{"compound": "HfSnO4", "space_group": "P21/c", "system": "(010) surface, 4.8 Å film", "method": "r²SCAN", "ionisation energy [eV]": 8.1}
{"compound": "3C-AlN (110)", "system": "7.7 Å slab", "lab value": "AlN (P63mc): ionisation energy = 9.5 eV (air-exposed epitaxial film, unchanged after sputter and anneal, synchrotron ARUPS)", "method": "r²SCAN", "ionisation energy [eV]": 5.6}
{"compound": "hexagonal ZrBeSi (11-20)", "space_group": "P63/mmc", "system": "7.4 Å slab", "method": "HSE", "remark": "doubtful: the k-points may have missed a band edge, or a crossing of bands", "ionisation energy [eV]": 4.5}
{"compound": "ZnSe", "system": "slab model of the (110) surface, thickness of about 12 Å, with substitution of the outermost Se by O", "method": "GGA-PBEsol", "ionisation energy [eV]": 5.2}
{"compound": "orthorhombic ordered Ge0.5Si0.5O2 (110)", "space_group": "C2221", "system": "5.1 Å slab", "method": "GGA-PBE", "ionisation energy [eV]": 8.4}
{"compound": "tetragonal LaYV2O8 (100)", "space_group": "I-4m2", "system": "10.9 Å slab", "method": "GGA-PBEsol", "ionisation energy [eV]": 7.1}
{"compound": "cubic LiH (110)", "space_group": "Fm-3m", "system": "14.1 Å slab", "method": "HSE", "ionisation energy [eV]": 5.0}
{"compound": "orthorhombic Ga3As2Sb (010)", "space_group": "Imm2", "system": "18.5 Å slab", "method": "PBEsol+D3(BJ)", "ionisation energy [eV]": 4.5}
{"compound": "In2Al2BAs5", "space_group": "Cm", "system": "(010) surface, 6.0 Å film", "method": "LDA", "ionisation energy [eV]": 5.1}
{"compound": "BiSbSeTe2", "system": "neutral vacancy on the Te sublattice (next to 1 Bi and 2 Sb) in a sheet, 20-atom supercell", "method": "GGA-PBEsol", "remark": "doubtful", "ionisation energy [eV]": 4.7}
{"compound": "NaCl (110)", "system": "11.9 Å slab", "lab value": "NaCl (Fm-3m): ionisation energy = 8.54 eV (photoelectric threshold)", "method": "GGA-PBEsol", "ionisation energy [eV]": 6.3}
{"compound": "orthorhombic TiO2 (001)", "space_group": "Pnma", "system": "13.6 Å slab", "lab value": "TiO2 (P42/mnm): ionisation energy = 7.36 eV (single crystal, (001) face, photoelectron spectroscopy)", "method": "GGA-PBE", "ionisation energy [eV]": 6.6}
{"compound": "wurtzite InSb (11-20)", "system": "4.6 Å slab", "lab value": "InSb (F-43m): ionisation energy = 4.77 eV (photothreshold)", "method": "r²SCAN", "ionisation energy [eV]": 5.2}
{"compound": "trigonal Al2NP (11-20)", "space_group": "P3m1", "system": "8.6 Å slab", "method": "HSE", "ionisation energy [eV]": 5.5}
{"compound": "tetragonal Sr2MgWO6 (100)", "space_group": "I4/m", "system": "8.3 Å slab", "method": "LDA", "ionisation energy [eV]": 5.4}
{"compound": "rhombohedral ordered Sn0.8Ge0.2Se0.2Te0.8 (11-20)", "space_group": "R3m", "system": "6.5 Å slab", "method": "GGA-PBEsol", "ionisation energy [eV]": 4.5}